First-principles data

zircon-type ScVO$_4$ by OFR2 (remark: doubtful: it includes the strain energy of another functional's geometry) → formation energy -3.01 eV per atom
rhombohedral WPd$_2$Cd (R-3m) by GGA-PBEsol → formation energy -0.06 eV per atom
Hf2O (P-3m1) by GGA-PBEsol → formation energy -1.82 eV per atom
rhombohedral Sc$_4$SbAsS$_2$ (R-3m), 2 + 2 superlattice by GGA-PBEsol → formation energy -1.60 eV per atom
WNbSe2S2 (P-6m2), 2 + 2 superlattice by rev-vdW-DF2 → formation energy -0.89 eV per atom
IrIn2Sn2 (P4/nbm), 2 + 2 superlattice by r²SCAN → formation energy -0.16 eV per atom
trigonal MnCdSe$_2$ (P-3m1), 3 + 3 superlattice by GGA-PBEsol (remark: not the ground state) → formation energy -0.34 eV per atom
tetragonal CePtSi (I4$_1$md) by optB86b-vdW (remark: doubtful: it includes the strain energy of another functional's geometry) → formation energy -1.07 eV per atom
CaPd2GeSi (P4/nmm) by GGA-PBEsol → formation energy -0.77 eV per atom
A15 V$_3$Al by GGA-PBEsol → formation energy -0.13 eV per atom
orthorhombic ZrTaSiGe$_3$ (Pmm2), 1 + 1 superlattice by r²SCAN → formation energy -0.24 eV per atom
rhombohedral Sc$_4$As$_2$BiSb (R-3m), 2 + 2 superlattice by vdW-DF3-opt2 (remark: doubtful: it includes the strain energy of another functional's geometry) → formation energy -1.14 eV per atom
orthorhombic Y$_2$Si$_3$Ge$_3$ (Amm2), 1 + 1 superlattice by N12 → formation energy -0.49 eV per atom
L10 TaIr by HSE06 (remark: doubtful: it includes the strain energy of another functional's geometry) → formation energy -0.73 eV per atom
monoclinic Mg$_4$Ag$_6$InHg (P2/m), 1 + 1 superlattice by r²SCAN → formation energy -0.15 eV per atom
orthorhombic RbKNb$_2$O$_6$ (Amm2), 1 + 1 superlattice by r²SCAN → formation energy -2.79 eV per atom
monoclinic Cd$_2$Ti$_4$SiC (P2/m), 1 + 1 superlattice by GGA-PBEsol → formation energy -0.34 eV per atom
hexagonal Mg$_2$CrMoN$_4$ (P-6m2), 1 + 1 superlattice by PET-OMat-S (machine-learned potential) → formation energy -0.83 eV per atom
Ca4Pt4ZnCd (Pmmm), 1 + 1 superlattice by TM (remark: doubtful: it includes the strain energy of another functional's geometry) → formation energy -0.68 eV per atom
trigonal Sr$_3$Ca$_3$Sn$_2$O (P3m1), 1 + 1 superlattice by GGA-PBEsol → formation energy -1.05 eV per atom
cubic Cu$_3$FeSe$_4$ (P-43m) by GGA-PBEsol → formation energy -0.20 eV per atom
orthorhombic CrW$_3$ (Immm) by SevenNet-0 (machine-learned potential) → formation energy -0.08 eV per atom
tetragonal Hf$_3$Ru$_2$Ir (P4/mmm) by r²SCAN+rVV10 (remark: doubtful: it includes the strain energy of another functional's geometry) → formation energy -0.92 eV per atom
tetragonal LaFeGe (P4/nmm) by GGA-PBEsol → formation energy -0.54 eV per atom
tetragonal Ta$_4$W$_2$TiAl (P4/mmm), 2 + 2 superlattice by GGA-PBEsol → formation energy -0.05 eV per atom
cubic MnCoPtAl (F-43m) by PET-OMat-S (machine-learned potential) → formation energy -0.56 eV per atom
ZnCN2 (R-3m) by RPA@r²SCAN → formation energy -0.01 eV per atom
monoclinic Pt$_3$PdCoNiSi$_3$Ge$_3$ (Pm), 1 + 1 superlattice by HSE06 → formation energy -0.44 eV per atom
orthorhombic TlF (Cmcm) by RPA@r²SCAN → formation energy -1.77 eV per atom; vs lab value: TlF (Pbcm): formation enthalpy -325 kJ/mol (298 K)
tetragonal Ti$_2$Ni (I4/mmm) by RPA@r²SCAN → formation energy -0.28 eV per atom; vs lab value: Ti2Ni (Fd-3m): formation enthalpy -75.9 kJ/mol (solution calorimetry in liquid Al)
monoclinic HfZrSSe$_3$ (Pm) by LDA → formation energy -1.44 eV per atom
SrPb2 (P-3m1) by GGA-PBEsol → formation energy -0.41 eV per atom